Simulation summary

At the r2SCAN+U level, NaV₃O₇ in #31 shows a calculated band gap of 1.00 eV.
At the HSE06 level, Zr₂TiO₆ in #136 shows a calculated band gap of 4.20 eV.
According to HSE06, RbCuZrTe₃ in #63 (remark: without spin-orbit coupling) has a calculated band gap of 0.24 eV.
According to HSE06, SrMnPF in #129 has a calculated band gap of 1.91 eV.
At the HSE06 level, rhombohedral lead niobate in #160 shows a calculated band gap of 4.02 eV.
According to DD-r2SCANH with spin-orbit coupling, Si₂Se in #63 has a calculated band gap of 0.72 eV.
According to G0W0 with spin-orbit coupling, baddeleyite-type tantalum oxide nitride has a calculated band gap of 3.06 eV. Experiment gives TaON (P21/c) a band gap of 2.25 eV (powder, optical).
According to HSE06, Li3RhH4 in Cmcm has a calculated band gap of 1.02 eV.
According to revTPSS, TiWCu in #129 has a calculated band gap of 0.00 eV.
At the G0W0 with spin-orbit coupling level, ZrGeO4 in I41/a shows a calculated band gap of 6.32 eV.
According to HSE06+D3, GeAs2Te4 in R-3m has a calculated band gap of 0.25 eV.
At the HSE06 level, Ba₂CdSe₃ in #62 shows a calculated band gap of 2.59 eV.
According to HSE06, Sc2SeS2 in Immm has a calculated band gap of 2.14 eV.
According to r2SCAN+rVV10, TaNi₅ in #65 has a calculated band gap of 0.00 eV.
According to r²SCAN, CaCd₂ in #74 has a calculated band gap of 0.00 eV.
According to HSE06, Ga5As3Te3 in Cm has a calculated band gap of 0.86 eV.
According to r2SCAN+rVV10, LaCu₂In₂ in #129 has a calculated band gap of 0.00 eV.
At the HSE06 level, AgZn₂AlSe₄ in #121 shows a calculated band gap of 2.26 eV.
At the GW (G₀W₀@r2SCAN) level, CaBi₂Ta₂O₉ (calcium bismuth tantalate) in #139 (start: r²SCAN) shows a calculated band gap of 3.73 eV.
According to r²SCAN, CsPd₂O₃ in #166 has a calculated band gap of 0.77 eV.
According to r2SCAN+rVV10, Ag2GeTe2Se in Imm2 has a calculated band gap of 0.00 eV.
At the evGW0 level, SrMg2N2 in P-3m1 shows a calculated band gap of 3.48 eV.
At the an optimally tuned hybrid with spin-orbit coupling level, ordered ZnSe₀.₂S₀.₈ in #119 shows a calculated band gap of 3.64 eV.
According to DD-r2SCANH with spin-orbit coupling, InSn₂I₅ in #140 has a calculated band gap of 1.92 eV.
At the HSE06 level, Mg₂Ge₃O₈ in #212 shows a calculated band gap of 5.36 eV.
At the PBE0 level, hexagonal dysprosium(III) oxide (remark: 4f levels left out) shows a calculated band gap of 6.48 eV. Experimentally, Dy2O3 (Ia-3) has a band gap of 4.9 eV (optical edge).
At the HSE06 level, BaPd₂S₄ in #11 shows a calculated band gap of 1.85 eV.
According to HSE06, Nb₃SiN in #63 has a calculated band gap of 0.00 eV.
At the HSEsol level, Sr₄SnN₄ in #2 shows a calculated band gap of 1.68 eV.
At the HSE06 level, NeP₂ in #164 shows a calculated band gap of 2.62 eV.
According to HSE06, SnO₂ (stannic oxide) in #152 has a calculated band gap of 3.75 eV. As measured, SnO2 (rutile, P42/mnm) has a band gap of 3.8 eV (powder, UV-vis-NIR diffuse reflectance).
At the TASK level, ordered Mg₀.₆Hg₀.₄Se in #119 shows a calculated band gap of 1.52 eV.